Computed values

formula  space group  case  method  remark  result  expt.
TiSb  P2_13  -  r2SCAN meta-GGA  -  Poisson's ratio (Hill) 0.275; polycrystalline longitudinal sound velocity 5.141 km/s; S-wave velocity of the polycrystalline material 2.866 km/s; Debye temperature Θ_D from the average sound velocity 352.1 K  -
PtW3  Pm-3n  -  r2SCAN meta-GGA  -  Poisson's ratio (Hill) 0.346; polycrystalline longitudinal sound velocity 4.831 km/s; S-wave velocity of the polycrystalline material 2.341 km/s; Debye temperature Θ_D from the average sound velocity 312.9 K  -
BeO2  Pa-3  -  DFT (PBEsol)  -  Poisson's ratio (Hill) 0.187; polycrystalline longitudinal sound velocity 11.22 km/s; S-wave velocity of the polycrystalline material 6.963 km/s; Debye temperature Θ_D from the average sound velocity 1225 K  -
Ta3Fe  Pm-3n  -  DFT (PBEsol)  -  Poisson's ratio (Hill) 0.313; polycrystalline longitudinal sound velocity 4.822 km/s; S-wave velocity of the polycrystalline material 2.514 km/s; Debye temperature Θ_D from the average sound velocity 333.4 K  -
PdK2H6  Fm-3m  -  SOGGA  -  Poisson's ratio (Hill) 0.270; polycrystalline longitudinal sound velocity 3.487 km/s; S-wave velocity of the polycrystalline material 1.957 km/s; Debye temperature Θ_D from the average sound velocity 265.7 K  -
ZrBaO3  Pm-3m  using the BaNpO3 cell parameters  r2SCAN meta-GGA  -  Poisson's ratio (Hill) 0.176; polycrystalline longitudinal sound velocity 5.749 km/s; S-wave velocity of the polycrystalline material 3.604 km/s; Debye temperature Θ_D from the average sound velocity 458.7 K  unstrained ZrBaO3 (Pm-3m): Poisson's ratio 0.31, Debye temperature 544 K (from elastic constants, ultrasonic pulse echo)
PuGe3  Pm-3m  -  r2SCAN meta-GGA  not the ground state; doubtful  Poisson's ratio (Hill) 0.307; polycrystalline longitudinal sound velocity 3.622 km/s; S-wave velocity of the polycrystalline material 1.909 km/s; Debye temperature Θ_D from the average sound velocity 236.2 K  -
InSbTe2  P4/mmm  -  r2SCAN meta-GGA  doubtful  Poisson's ratio (Hill) 0.346; polycrystalline longitudinal sound velocity 3.293 km/s; S-wave velocity of the polycrystalline material 1.598 km/s; Debye temperature Θ_D from the average sound velocity 170.4 K  -
Fe3Cr5  Cmmm  -  DFT (PBEsol)  -  Poisson's ratio (Hill) 0.298; polycrystalline longitudinal sound velocity 7.145 km/s; S-wave velocity of the polycrystalline material 3.835 km/s; Debye temperature Θ_D from the average sound velocity 574.2 K  -
PtCo  P4/nmm  -  r2SCAN meta-GGA  -  Poisson's ratio (Hill) 0.330; polycrystalline longitudinal sound velocity 4.756 km/s; S-wave velocity of the polycrystalline material 2.395 km/s; Debye temperature Θ_D from the average sound velocity 338.3 K  -
rock-salt ScSb  Fm-3m  -  HISS  -  Poisson's ratio (Hill) 0.245; polycrystalline longitudinal sound velocity 4.938 km/s; S-wave velocity of the polycrystalline material 2.871 km/s; Debye temperature Θ_D from the average sound velocity 323.1 K  -
Kr  Fm-3m  -  rVV10  -  Poisson's ratio (Hill) 0.284  -
ordered RbCd0.5Zn0.5F3  Fm-3m  -  AM05  -  Poisson's ratio (Hill) 0.308; polycrystalline longitudinal sound velocity 4.616 km/s; S-wave velocity of the polycrystalline material 2.429 km/s; Debye temperature Θ_D from the average sound velocity 322.8 K  -
AlIrMnNb  F-43m  -  DFT (PBEsol)  -  Poisson's ratio (Hill) 0.295; polycrystalline longitudinal sound velocity 6.035 km/s; S-wave velocity of the polycrystalline material 3.254 km/s; Debye temperature Θ_D from the average sound velocity 449.9 K  -
FeNaK2Br6  Fm-3m  -  DFT (PBEsol)  not the ground state  Poisson's ratio (Hill) 0.386; polycrystalline longitudinal sound velocity 2.759 km/s; S-wave velocity of the polycrystalline material 1.189 km/s; Debye temperature Θ_D from the average sound velocity 128.2 K  -
WNb6Si  Pm-3  -  HSE06 hybrid DFT  -  Poisson's ratio (Hill) 0.318; polycrystalline longitudinal sound velocity 5.770 km/s; S-wave velocity of the polycrystalline material 2.983 km/s; Debye temperature Θ_D from the average sound velocity 386.8 K  -